Computed values

2H-aluminum nitride, +0.8% biaxial strain in the (10-10) plane by LDA (remark: without LO-TO splitting) => highest-frequency Γ mode without LO–TO splitting 726 cm-1 [expt.: AlN (F-43m): highest zone-centre phonon = 646 cm⁻¹ (film, infrared spectroscopic ellipsometry)]
VWS₄ (P6̄m2, #187) by PBE+D3(BJ) => density of electronic states g(E) within roughly 0.2 eV on either side of the Fermi level 0.308 states/eV per atom, spin polarization around the Fermi energy -36.99 %, maximum atom-resolved spin moment 0.691 Bohr magnetons
VWN₂ (P3m1, #156) by PBE => average volume per atom 11.4 Å³ per atom
YScN₂ (C2/m, #12) by PET-OMAD-S (machine-learned potential) => formation energy per atom -1.94 eV atom⁻¹
CoIr (R3̄m, #166), +1.6% uniaxial strain along [11-20], other dimensions held by AM05 (remark: not the ground state) => density of electronic states g(E) within roughly 0.2 eV on either side of the Fermi level 1.400 states/eV per atom, Fermi-surface average of vF 3.936 10⁵ m/s, spin polarization around the Fermi energy -8.29 %, maximum atom-resolved spin moment 1.359 Bohr magnetons, strain-induced change in total energy 5.596 meV/atom, stress along the uniaxial loading direction (positive for tension) 8.888 GPa
NbP (niobium phosphide) (I4₁md, #109), -2% biaxial strain in the (110) plane by PET-OMat-S (machine-learned potential) => strain-induced change in total energy 17.52 meV/atom, direction-averaged in-plane stress σip (positive for tension) -9.062 GPa
SrTiO₃ (STO) (Amm2, #38), +1.6% uniaxial strain along [100] by HSE06 (remark: doubtful: the cell may not be fully relaxed) => calculated energy gap 3.33 eV [expt.: unstrained SrTiO3 (perovskite): band gap = 3.2 eV (indirect, approximate)]
CoGe (Pm-3m) by PBE => density of electronic states g(E) within roughly 0.2 eV on either side of the Fermi level 0.596 states/eV per atom, Fermi-surface average of vF 3.999 10⁵ m/s, spin polarization around the Fermi energy -33.40 %, Voigt–Reuss–Hill shear modulus 35.64 GPa, modulus of elasticity (Hill average) 99.29 GPa, elastic tensor component C11 218.3 GPa
Ta2TiC3 (C2/m), -4.5% uniaxial strain along [100] by CHGNet 0.3.0 (machine-learned potential) => strain-induced change in total energy 19.59 meV/atom, stress along the uniaxial loading direction (positive for tension) -13.86 GPa
Sn₆Mn₆Hf (P6/mmm, #191), spins ferromagnetic by MS2 => density of electronic states g(E) within roughly 0.4 eV on either side of the Fermi level 0.458 states/eV per atom, spin polarization around the Fermi energy -18.13 %, maximum atom-resolved spin moment 2.465 Bohr magnetons [expt.: Sn6Mn6Hf (P6/mmm): ordered moment = 2.18 μB (for Mn, at 2 K, by neutron diffraction)]
AlScLa₂O₆ (C2/m, #12), -1.5% biaxial strain in the (100) plane by r²SCAN => strain-induced change in total energy 6.722 meV/atom, direction-averaged in-plane stress σip (positive for tension) -5.793 GPa
LaLuO₃ (lanthanum lutetium oxide) (P3m1, #156), +2.25% shear strain between [0001] and [1-100] by PBEsol => calculated minimum direct band gap 4.249 eV [expt.: LaLuO3 (Pnma): optical gap = 5.6 eV (at an unstated temperature, on a single crystal)]
SnHfSr₂Se₆ (C2/m, #12), at 1.5 GPa by PET-OMat-S (machine-learned potential) => average volume per atom 27.6 Å³ per atom
full-Heusler GaCo₂Mn by PBEsol => average volume per atom 11.3 Å³ per atom
RuTiSr₂O₆ (P4/mmm, #123), +3% biaxial strain in the (001) plane by PBE => average volume per atom 12.8 Å³ per atom
GeBi₂In₂Se₇ (P3̄m1, #164) by LDA (remark: without LO-TO splitting) => highest-frequency Γ mode without LO–TO splitting 194 cm-1